Calculated properties

tetragonal MgCdZn2Te4 (I-42m) by HSE06 hybrid DFT → calculated band gap 2.24 eV
chalcopyrite AgInS2 by HSE06 hybrid DFT → calculated band gap 1.47 eV [experiment: band gap 1.87 eV (chalcopyrite, direct)]
tetragonal Ag8Zn15Al8SnO32 (I-4) by r2SCANh → calculated band gap 1.46 eV
monoclinic Mg2ZnS3 (Cc) by HSE06 hybrid DFT → calculated band gap 4.07 eV
monoclinic LiCr3O8 (C2/m) by HSE06 hybrid DFT → calculated band gap 3.29 eV
hexagonal SmZn3P3 (P63/mmc) by HSE06 hybrid DFT (remark: 4f levels left out) → calculated band gap 0.59 eV
monoclinic CuScW2O8 (C2/c) by HSE06 hybrid DFT → calculated band gap 1.88 eV
orthorhombic TlBF4 (Pnma) by HSE06 hybrid DFT → calculated band gap 6.77 eV
monoclinic Li2Cd2O3 (C2/m) by HSE06 hybrid DFT → calculated band gap 1.64 eV
InAlN2 (Pna21) by DD-r2SCANH with spin-orbit coupling → calculated band gap 3.26 eV [experiment: Al0.5In0.5N (alloy, wurtzite, P63mc): optical gap 2.56 eV (film, sputtered on sapphire, degenerate n-type 10^20-10^21 cm-3, Burstein-Moss shifted)]
hexagonal LaY (P63/mmc) by r2SCAN meta-GGA → calculated band gap 0.00 eV [experiment: LaY (phase not stated): band gap 0 eV (a metal, no gap)]
monoclinic MgZn3O4 (Cm) by r2SCANh → calculated band gap 2.74 eV [experiment: MgZn3O4 (alloy, P63mc): band gap 3.83 eV (film, optical absorption)]
monoclinic Zn8AsP7Se8S16 (Cm) by G0W0 with spin-orbit coupling → calculated band gap 2.91 eV
monoclinic Li3SrP2 (C2/m) by G0W0 with spin-orbit coupling → calculated band gap 1.24 eV
tetragonal CaRuBi (P4/nmm) by r2SCAN meta-GGA → calculated band gap 0.00 eV
monoclinic Ba16TaP7O24N8 (Cm) by r2SCANh → calculated band gap 4.67 eV